First-principles data

1. lithium tantalum oxide Li3TaO4 in P2/c, #13: evGW0 from r2SCAN least direct gap by evGW0 7.67 eV; vs experiment: Li3TaO4 (alloy, Fm-3m): smallest direct gap 4.95 eV (diffuse reflectance)
2. RbMn4AsTe3 in Amm2, #38: r2SCAN+rVV10 net magnetic moment 0.00 μB/atom
3. 3R-CuInO2: DFT (PBE) calculated band gap 0.25 eV
4. intermetallic Ca2Pt3 in R-3m, #166: r2SCAN meta-GGA net magnetic moment 0.00 μB/atom
5. cobalt scandium tantalum nitride Co2ScTaN4 in P-3m1, #164: r2SCAN+rVV10 formation energy -0.90 eV/atom
6. intermetallic NaTl3 in Pm-3m, #221: DFT (PBEsol) volume 27.1 Å³/atom
7. cesium chromium chloride Cs3Cr2Cl9 in R3m, #160: r2SCAN meta-GGA density 3.32 g/cm³, energy above competing phases 7 meV/atom, cohesive energy 3.41 eV/atom
8. intermetallic LuOs2 in P63/mmc, #194: r2SCAN meta-GGA net magnetic moment 0.00 μB/atom
9. W3MoO8 in P1: r2SCAN meta-GGA volume 11.1 Å³/atom
10. SbSeI in Pnma, #62: optB86b-vdW formation energy -0.29 eV/atom; vs experiment: formation enthalpy -77.31 kJ/mol (powder, 298 K, electromotive force)
11. cesium sodium chromium oxide CsNaCrO4 in P63, #173: r2SCAN+rVV10 formation energy -2.12 eV/atom
12. BiMoBO6 in P21, #4: r2SCAN+rVV10 density 6.03 g/cm³, energy above competing phases 38 meV/atom, cohesive energy 5.61 eV/atom